Calculated properties

According to DFT (PBE), the (11-20) face of RuIr (P-6m2) (8.1 Å film) has a vacuum work function of 4.8 eV.
At the DFT (PBE) level, a (001)-oriented slab of CdO (about 12 Å thick, with Cu for the outermost Cd) shows a vacuum work function of 5.9 eV.
At the DFT (PBE) level, the (10-10) surface of Co3Cu3Al2 (R-3m) (5.8 Å film) shows a vacuum work function of 4.2 eV.
According to r2SCAN meta-GGA, the (101) surface of tetragonal BaFe2As2 (I4/mmm) (11.4 Å film) (remark: doubtful) has a vacuum work function of 4.1 eV. In the lab, BaFe2As2 (122-type iron arsenide, I4/mmm) shows a work function of 1.8 eV ((001) face, photoemission spectroscopy).
At the r2SCAN meta-GGA level, the (0001) surface of WSn2 (P6222) (10.0 Å film) shows a vacuum work function of 4.2 eV.
According to DFT-LDA, a nanosheet of C has a vacuum work function of 4.5 eV.
At the DFT-LDA level, a nanosheet of TlGaSeTe (P-3m1) (3 layers) (remark: doubtful) shows a vacuum work function of 5.0 eV.
At the PBE+D3 level, the (100) face of Hg2In (I4/mmm) (9.2 Å film) shows a vacuum work function of 4.0 eV.
According to PBE+D4, a (100)-oriented slab of SrAl4 (about 9 Å thick, with Ba for the outermost Sr) has a vacuum work function of 3.5 eV.
According to DFT (PBEsol), a neutral In vacancy (V_In) (site 4 of 5) in a sheet of In5GaSe6 (36-atom cell) (remark: doubtful) has a vacuum work function of 5.7 eV.
At the rev-vdW-DF2 level, a nanosheet of Ge2SbAlS5 (P3m1) (2 layers) (remark: doubtful) shows a vacuum work function of 4.4 eV.
According to DFT-LDA, the (100) face of Si9C (Imm2) (5.5 Å film) has a vacuum work function of 4.5 eV.
According to DFT (PBEsol), a (0001)-oriented slab of Rh (about 11 Å thick, with Ru for the outermost Rh) has a vacuum work function of 5.4 eV.
At the DFT (PBEsol) level, the (001) face of B20 RhGe (9.7 Å film) shows a vacuum work function of 4.6 eV.
At the DFT-LDA level, the (11-20) surface of ZrTiC2 (R-3m) (6.4 Å film) shows a vacuum work function of 3.3 eV.
According to rev-vdW-DF2, a nanosheet of HfSTe (P3m1) (4 layers) (remark: doubtful) has a vacuum work function of 4.2 eV.